First-principles data

PBEsol run on D024 Ni3Ti finished: net moment = 0.00 μB per atom
r2SCAN run on Ni2FeMnSb2 [P-4m2] finished: net moment = 1.43 μB per atom
r2SCAN run on CrYLi3N3 [R-3] finished: largest atomic moment = 1.02 μB, magnetisation = 0.00 T, lead of parallel spins over the best other order = -261.7 meV per magnetic atom
r2SCAN+rVV10 run on InPS4 [I-4] finished: volume = 24.0 Å³ per atom [experiment: volume = 23.87 Å³/atom (diffraction)]
r2SCAN run on Cs3NaCoH6 [R-3m] finished: density = 3.11 g/cm³, cohesive energy = 2.19 eV/atom, states at Fermi level = 0.25 per eV per atom
r2SCAN+D4 run on P4TeS4 [P-1] finished: energy of formation = -0.09 eV per atom
r2SCAN+rVV10 run on CsHSO4 [P2_1] finished: density = 3.48 g/cm³, energy above competing phases = -16 meV/atom, cohesive energy = 4.23 eV/atom [experiment: CsHSO4 (P21/c): density = 3.352 g/cm³ (289 K)]
HSE06 run on InCuGeS4 [Imma] finished: calculated band gap = 0.79 eV
r2SCAN run on Ga2Fe8C [Cmmm] (remark: the magnetic order is undecided) finished: largest atomic moment = 2.79 μB, magnetisation = 0.94 T, size of the spin polarisation at Fermi level = 6 %, lead of parallel spins over the best other order = -9 meV per magnetic atom
r2SCAN run on TiB4CO6 [F-43m] finished: volume = 8.2 Å³ per atom
PBE run on NiAs-type TiSb [P6_3/mmc] finished: bulk modulus = 91 GPa
PBE run on CoFe3P2 [Pmc2_1] finished: net moment = 0.65 μB per atom